Calculated properties

When GeO2 (hexagonal, α-quartz type, P3121) is measured, the formation enthalpy is -132.3 kcal/mol (298 K).
Q: What does PBEsol+D3(BJ) give for GeO2 [P63/mmc] (remark: doubtful: it includes the strain energy of another functional's geometry)?
A: The formation energy is -1.3 eV per atom.

Q: What does PBE give for HfWN2 [P-6m2]?
A: The formation energy is -0.9 eV per atom.

Task: estimate the PET-OMat-S (machine-learned potential) result for perovskite BaZrS3 [Pnma].
Answer: formation energy -1.8 eV per atom

Q: What does PET-MAD-S 1.6 (machine-learned potential) give for AuSbTe₂ [R3m]?
A: The formation energy is -0.1 eV per atom.

Task: estimate the MACE-MPA-0 (machine-learned potential) result for YNbO₄ [P2₁].
Answer: formation energy -3.2 eV per atom

Task: estimate the SevenNet-0 (machine-learned potential) result for Cs3SnPb2I9 [P-3m1].
Answer: formation energy -1.1 eV per atom

Task: estimate the PET-OMAD-S (machine-learned potential) result for HfWCN [P3m1].
Answer: formation energy -0.7 eV per atom

Q: What does LDA give for a nanosheet of SO₆I₂ [C2/c] (1 monolayer)?
A: The formation energy is -1.0 eV per atom.

Task: estimate the PBE result for ZrTi₃S₆O₂ [Amm2].
Answer: formation energy -1.6 eV per atom

Q: What does PBEsol give for Cd2MgZn7Te10 [Pm]?
A: The formation energy is -0.4 eV per atom.

Q: What does PET-OMat-S (machine-learned potential) give for TaHfSe4 [P2/m] (remark: doubtful: it includes the strain energy of another functional's geometry)?
A: The formation energy is -1.0 eV per atom.

Task: estimate the PBE result for Hf2ZrCN2 [P-3m1].
Answer: formation energy -1.5 eV per atom

Task: estimate the SCAN result for CdZn₄Se₅ [R3m] (remark: doubtful: it includes the strain energy of another functional's geometry).
Answer: formation energy -0.7 eV per atom

Q: What does r2SCAN give for a nanosheet of Bi₄Sb₂S₉ (remark: doubtful: it includes the strain energy of another functional's geometry)?
A: The formation energy is -0.3 eV per atom.

Task: estimate the PBEsol result for a nanosheet of In₆TeS₅.
Answer: formation energy -0.5 eV per atom

Q: What does SevenNet-l3i5 (machine-learned potential) give for Sr2HfSnO6 [I4/m]?
A: The formation energy is -2.8 eV per atom.

Task: estimate the PBEsol result for GaAlNP [Pmn2₁].
Answer: formation energy -0.5 eV per atom

Task: estimate the MACE-MPA-0 (machine-learned potential) result for In4PSb3 [Amm2].
Answer: formation energy -0.1 eV per atom

Q: What does PBEsol give for Pt₂GeSi [Pmn2₁]?
A: The formation energy is -0.6 eV per atom.

Q: What does MACE-MPA-0 (machine-learned potential) give for Sc₃CuS₃TeSe [P6̄]?
A: The formation energy is -1.1 eV per atom.

Task: estimate the PET-MAD-S 1.6 (machine-learned potential) result for Ge₂Sb₂S₂Te₃ [Cm].
Answer: formation energy -0.1 eV per atom

Task: estimate the PET-OMat-S (machine-learned potential) result for Al₄P₃As [Pm].
Answer: formation energy -0.6 eV per atom

Q: What does PBE give for TaNbP₂O₁₀ [P4mm]?
A: The formation energy is -2.5 eV per atom.

Q: What does PBEsol give for Ge₃Si₃N₈ [C2] (remark: doubtful: it includes the strain energy of another functional's geometry)?
A: The formation energy is -0.7 eV per atom.

Task: estimate the revTPSS result for Pb₆TeS₂Se₃ [Cm].
Answer: formation energy -0.5 eV per atom

Q: What does PBE give for ZnInAl3 [P-1] (remark: doubtful: it includes the strain energy of another functional's geometry)?
A: The formation energy is 0.1 eV per atom.

Q: What does PBE give for ScCuTe₂ [P3m1]?
A: The formation energy is -0.8 eV per atom.

Q: What does r2SCAN give for MoSi₂C₃ [P3m1]?
A: The formation energy is 0.0 eV per atom.

Task: estimate the MACE-MPA-0 (machine-learned potential) result for chalcopyrite MgSiP2 [I-42d].
Answer: formation energy -0.4 eV per atom

Q: What does PET-OMAD-S (machine-learned potential) give for MgCdZnTe₃ [P6₃mc]?
A: The formation energy is -0.5 eV per atom.

Experiment gives RhO2 (P42/mnm) a formation enthalpy of -245 kJ/mol (extrapolated from measurements at 850 to 1,050 K, at 298 K, from a solid-state electrochemical cell's emf).
Task: estimate the r2SCAN result for RhO2 [P42/mnm] (remark: doubtful: it includes the strain energy of another functional's geometry).
Answer: formation energy -0.9 eV per atom

Task: estimate the PBEsol result for TaW₂Ru₉ [P3̄m1].
Answer: formation energy -0.1 eV per atom